Computed values

DFT-PBE predicts that delta′-NbN in P63/mmc (-1% uniaxial strain along [0001]) has a unit cell dimension a of 2.988 Å, a unit cell dimension c of 5.508 Å, a mass per unit volume of 8.334 g cm⁻³, a mean NN distance of 2.208 Å, a shortest N–neighbor distance in the first coordination shell of 2.208 Å and a d_max from N to its first coordination shell of 2.208 Å. When unstrained NbN (fcc, Fm-3m) is measured, the density is 8.47 g/cm³. When unstrained NbN (δ (NbN II), hexagonal, P63/mmc) is measured, a = 2.968, c = 5.535 Å (X-ray powder diffraction).

DFT-PBEsol predicts that antiperovskite Ca3NBi in Pm-3m has a unit cell dimension a of 4.853 Å, a mass per unit volume of 4.987 g cm⁻³ and a mean NN distance of 2.627 Å. Experimentally, it has a = 4.888 Å (cubic Pm3m anti-perovskite, 305 K).

DFT-PBEsol gives RuPd2Ni3Si3 in Amm2 a unit cell dimension a of 3.616 Å, a unit cell dimension b of 10.01 Å, a unit cell dimension c of 6.076 Å, a mass per unit volume of 8.670 g cm⁻³, a mean NN distance of 2.324 Å and a shortest Si–neighbor distance in the first coordination shell of 2.260 Å.

DFT (r2SCAN) gives monoclinic Cu4In3AlO8 in P2/m (at 2 gigapascals) a unit cell dimension a of 5.529 Å, a unit cell dimension b of 3.162 Å, a unit cell dimension c of 11.65 Å, a mass per unit volume of 6.214 g cm⁻³, a mean NN distance of 1.900 Å and a shortest O–neighbor distance in the first coordination shell of 1.833 Å.

DFT-PBEsol gives rhombohedral ZrW3TiC5 in R3m (+2.4% isotropic strain within the (0001) plane) a unit cell dimension a of 3.189 Å, a unit cell dimension c of 37.22 Å, a mass per unit volume of 11.41 g cm⁻³, a mean NN distance of 2.198 Å, a shortest Zr–neighbor distance in the first coordination shell of 2.276 Å and a d_max from Zr to its first coordination shell of 2.334 Å.

DFT-PBE predicts that TiVCo2Si2 in Pmn21 (-1.5% biaxial strain in the (001) plane) has a unit cell dimension a of 3.567 Å, a unit cell dimension b of 5.943 Å, a unit cell dimension c of 6.959 Å, a mass per unit volume of 6.141 g cm⁻³, a mean NN distance of 2.346 Å and a shortest V–neighbor distance in the first coordination shell of 2.512 Å.

DFT-PBEsol gives delafossite AgInO2 in R-3m a unit cell dimension a of 3.275 Å, a unit cell dimension c of 18.83 Å, a mass per unit volume of 7.255 g cm⁻³ and a mean NN distance of 2.093 Å. In experiments on it, a = 3.276, c = 18.875 Å (3-layer polytype, powder X-ray diffraction).

DFT-PBE gives Si a unit cell dimension a of 5.469 Å, a mass per unit volume of 2.280 g cm⁻³, a mean NN distance of 2.368 Å and a shortest interatomic distance involving Si of 2.368 Å. Experiment gives it a = 5.431 Å (cubic (FCC lattice)) and a density of 2.34 g/cm³ (diamond, theoretical (fully dense)).

PBE+D3(BJ) predicts that monoclinic ZrTiSn2Te8 in P2/m has a unit cell dimension a of 7.300 Å, a unit cell dimension b of 3.859 Å, a unit cell dimension c of 12.50 Å, a mass per unit volume of 6.592 g cm⁻³, a mean NN distance of 2.843 Å and a conventional unit cell angle β of 92.07 °.

DFT-PBEsol gives monoclinic In4NPAs2 in Cm (+0.8% isotropic strain within the (001) plane) a unit cell dimension a of 15.12 Å, a unit cell dimension b of 4.101 Å, a unit cell dimension c of 7.014 Å, a mass per unit volume of 5.652 g cm⁻³, a mean NN distance of 2.389 Å and a shortest As–neighbor distance in the first coordination shell of 2.563 Å.

DFT (r2SCAN) gives orthorhombic PdNiGe2 in Pmc21 (-1.5% isotropic strain within the (001) plane) a unit cell dimension a of 3.450 Å, a unit cell dimension b of 5.982 Å, a unit cell dimension c of 5.631 Å, a mass per unit volume of 8.869 g cm⁻³, a mean NN distance of 2.393 Å and a shortest Ge–neighbor distance in the first coordination shell of 2.368 Å.

DFT-PBEsol gives ScTaV2Re2 in Imm2 (at 12 GPa) a unit cell dimension a of 4.987 Å, a unit cell dimension b of 5.086 Å, a unit cell dimension c of 7.094 Å, a mass per unit volume of 12.92 g cm⁻³, a mean NN distance of 2.645 Å and a shortest Re–neighbor distance in the first coordination shell of 2.512 Å.